Relaxed structures from a DFT study of interstitial Ag in PbSe (Fm-3m)

They can include metastable forms and reference structures, such as a clean host or a free molecule. Learned potentials proposed many of the starting structures, and made any amorphous part.

A periodic cell (AgPb27Se27, net moment 1 μB), relaxed in DD-RSH-CAM:
55
Lattice="9.2109 0 -9.2109 0 9.2109 -9.2109 9.2109 9.2109 0" pbc="T T T"
Pb 12.287 12.278 -18.409
Se 9.207 9.222 -15.351
Se 12.254 12.226 -15.376
Se 15.411 15.362 -15.413
Pb 15.35 18.388 -15.36
Pb 9.222 12.278 -15.345
Ag 13.819 13.865 -13.806
Se 9.255 6.154 -12.279
Pb 9.209 9.215 -12.282
Se 12.273 9.159 -12.268
Se 6.15 9.256 -12.271
Se 15.376 12.22 -12.256
Se 9.17 12.268 -12.271
Pb 18.408 12.275 -12.282
Pb 9.218 15.358 -12.262
Pb 12.273 18.386 -12.285
Se 12.218 15.366 -12.22
Pb 6.353 6.333 -12.069
Pb 12.091 12.103 -12.097
Se 12.28 6.156 -9.255
Se 6.154 12.267 -9.253
Se 9.211 3.081 -9.208
Se 6.144 6.154 -9.169
Pb 9.211 6.155 -9.211
Se 3.073 9.221 -9.215
Pb 6.141 9.211 -9.214
Se 9.215 9.238 -9.207
Pb 12.281 9.214 -9.213
Se 15.355 9.223 -9.209
Pb 9.216 12.291 -9.213
Se 12.271 12.266 -9.174
Pb 15.35 12.276 -9.225
Pb 6.162 15.36 -9.206
Se 9.213 15.367 -9.21
Pb 12.264 15.355 -9.22
Pb 12.074 6.324 -6.346
Pb 6.321 12.105 -6.325
Se 6.153 9.157 -6.151
Se 12.27 9.255 -6.153
Se 9.251 12.266 -6.154
Pb 9.204 15.358 -6.16
Se 6.144 3.033 -6.143
Pb 3.102 3.099 -6.115
Se 3.079 6.136 -6.133
Pb 6.111 6.102 -6.115
Se 9.167 6.153 -6.144
Pb 3.062 9.206 -6.149
Pb 9.208 9.21 -6.142
Se 3.071 3.034 -3.07
Pb 6.117 3.098 -3.101
Pb 3.098 6.103 -3.102
Se 6.129 6.134 -3.084
Pb 6.146 9.207 -3.067
Se 9.214 9.22 -3.068
Pb 9.209 9.209 -0.003
